| Crystal | Space group | System | Method | Result | measured |
|---|---|---|---|---|---|
| orthorhombic CrIrTe | #63 | P = 6 GPa | r2SCAN+D3(BJ) | lattice constant a 3.717 Å; lattice constant b 15.49 Å; lattice constant c 3.805 Å; density 11.28 g/cm³; mean distance to the nearest neighbour 2.467 Å; shortest distance from Cr to its first shell of neighbours 2.346 Å | - |
| Ca3Mn2CoRu3P6 | F222 | - | DFT-PBEsol | lattice constant a 5.568 Å; lattice constant b 9.657 Å; lattice constant c 16.69 Å; density 5.758 g/cm³; mean distance to the nearest neighbour 2.413 Å | - |
| orthorhombic NiGe | #62 | under uniaxial strain of -1% in the [001] direction | DFT-r2SCAN | lattice constant a 5.335 Å; lattice constant b 3.448 Å; lattice constant c 5.750 Å; density 8.246 g/cm³; mean distance to the nearest neighbour 2.322 Å; shortest distance from Ni to its first shell of neighbours 2.322 Å | NiGe (Pnma): a = 5.4, b = 3.45, c = 5.85 Å (powder, X-ray diffraction, on the paper's own axes) |
| orthorhombic BaGa$_2$Se$_4$ | #66 | ε$_{biax}$ = +2.25% in the (010) plane | DFT-r2SCAN | lattice constant a 6.443 Å; lattice constant b 11.22 Å; lattice constant c 11.72 Å; density 4.646 g/cm³; mean distance to the nearest neighbour 2.567 Å; shortest distance from Ba to its first shell of neighbours 3.415 Å | unstrained BaGa2Se4 (SrAl2Se4 type, Cccm): density = 4.78 g/cm³ (directly measured density) |
| monoclinic CuHg$_2$AlSe$_4$ | #8 | under uniaxial strain of +2% in the [001] direction | DFT-r2SCAN | lattice constant a 15.47 Å; lattice constant b 4.096 Å; lattice constant c 7.285 Å; density 6.526 g/cm³; mean distance to the nearest neighbour 2.452 Å; shortest distance from Cu to its first shell of neighbours 2.364 Å | - |
| orthorhombic CuMoO$_4$ | #63 | under uniaxial strain of +0.8% in the [100] direction | DFT-HSE06 | lattice constant a 5.677 Å; lattice constant b 9.367 Å; lattice constant c 5.931 Å; density 4.707 g/cm³; mean distance to the nearest neighbour 1.796 Å; shortest distance from O to its first shell of neighbours 1.696 Å | - |
| tetragonal HfSiO$_4$ | #141 | under uniaxial strain of +0.5% in the [001] direction | DFT-HSE06 | lattice constant a 6.550 Å; lattice constant c 5.976 Å; density 7.010 g/cm³; mean distance to the nearest neighbour 1.703 Å; longest distance from Hf to its first shell of neighbours 2.258 Å; mean transverse strain -0.150 % | unstrained HfSiO4 (hafnon (zircon type), I41/amd): density = 6.97 g/cm³; unstrained HfSiO4 (zircon type (hafnon), I41/amd): a = 6.581 Å (synthetic) |
| orthorhombic SrMn$_2$N$_3$ | #63 | - | DFT-r2SCAN | lattice constant a 7.458 Å; lattice constant b 9.499 Å; lattice constant c 4.678 Å; density 4.801 g/cm³; mean distance to the nearest neighbour 1.977 Å; shortest distance from Mn to its first shell of neighbours 1.759 Å | - |